1. cubic perovskite BaO3Ti: DFT-PBEsol average high-frequency dielectric constant 6.753, long-wavelength index of refraction (isotropic average) 2.599, optical anisotropy Δn (n_e − n_o) 0.000; vs experiment: refractive index = 2.42 (cubic, mean index); BaO3Ti (P4mm): size of the birefringence = 0.097 (single crystal, at 450 nm); BaO3Ti (tetragonal perovskite, P4mm): electronic permittivity = 5.3 (single crystal, ellipsometry)
2. AlMoOs2 [Fm-3m]: DFT-PBE calculated E_g 0.00 eV
3. Ag [R-3m], -1.5% uniaxial strain along [1-100]: DFT-PBEsol near-Fermi-level density of states (DOS, window half-width ≈ 0.2 eV) 0.274 states/eV per atom, mean Fermi velocity ⟨v_F⟩ 13.22 10⁵ m/s, applied uniaxial stress (σ > 0 for tension) -1.900 GPa
4. ScPS4 [I-4]: TPSS hole effective mass m_h* harmonically averaged over directions 1.528 m₀